Simulation summary

| Formula | Symmetry | System | Functional | Enthalpy of formation [eV atom⁻¹] | experiment |
|---|---|---|---|---|---|
| Li$_2$CuO$_2$ (lithium cuprate) | C2/m | - | r2SCAN+U | -1.58 | Li2CuO2 (Immm): formation enthalpy -778.2 kJ/mol (powder, 298 K, oxide melt drop solution calorimetry) |
| NiW$_3$ | P4/nmm | - | r²SCAN | 0.05 | - |
| Y2Mn3P4 | Cmce | - | r2SCAN+rVV10 | -0.96 | - |
| Sn2TaO6 | C2/c | - | r2SCAN+rVV10 | -2.37 | - |
| Al$_4$NiCe | Cmcm | - | r²SCAN | -0.56 | - |
| W$_2$Si$_2$O$_7$ | C2/m | - | r2SCAN+U | -2.37 | - |
| SnV$_3$C | Pm-3m | - | r²SCAN | -0.29 | - |
| BaGe$_2$NbN$_5$ | P2$_1$2$_1$2$_1$ | - | r2SCAN+rVV10 | -0.76 | - |
| Cr$_2$MgC | P6$_3$/mmc | - | GGA-PBEsol | 0.03 | - |
| RuAlO$_3$ | P2$_1$/c | - | r²SCAN | -2.12 | - |
| GeV$_2$S$_7$ | P1 | - | r2SCAN+rVV10 | -0.74 | - |
| GaCsTe$_2$ | P6$_3$mc | - | r2SCANh | -0.81 | - |
| Sr2Ca3O5 | P21/m | - | r²SCAN | -3.09 | - |
| TaHfPd$_2$Se$_6$ | C2/m | - | r2SCAN+rVV10 | -0.86 | - |
| Fe$_2$CaNaTe$_4$ | P2/m | - | r²SCAN | -0.60 | - |
| Ni$_2$FeRe | Pmmm | - | r²SCAN | 0.04 | - |
| Pd$_3$Ni$_2$ | R-3m | - | GGA-PBEsol | 0.06 | - |
| Ga$_2$B | C2/m | - | r²SCAN | 0.11 | - |
| W$_4$HfC$_5$ | R-3m | - | r²SCAN | -0.28 | - |
| ZrCr$_2$MgTe$_5$ | P3m1 | - | r2SCAN+rVV10 | -0.72 | - |
| MnV4O5 | C2/m | - | r2SCAN+U | -2.09 | - |
| MgGeAs2 | I-42d | - | r²SCAN | -0.36 | - |
| Al$_2$ZnNaN$_3$ | P2$_1$/c | - | r²SCAN | -0.96 | - |
| Nb$_2$CaS$_6$ | P1 | - | r²SCAN | -1.31 | - |
| GaRu$_3$Ge$_2$ | P4/mmm | - | r²SCAN | -0.28 | - |
| MnGe$_2$ | P4/mmm | spin polarisation off | r²SCAN | 0.19 | - |
| ZrInAgTe$_4$ | Pnma | - | r2SCAN+rVV10 | -0.60 | - |
| Cs4Fe2Mo2O11 | P21/m | - | r²SCAN | -2.05 | - |
| TiCa$_3$O$_5$ | Cc | spin polarisation off | r²SCAN | -3.29 | - |
| Y$_5$B | I4/m | - | r²SCAN | 0.00 | - |
| MgInN | R-3m | - | r²SCAN | -0.40 | - |
| K2ReCl2F4 | Pnma | - | r²SCAN | -2.34 | - |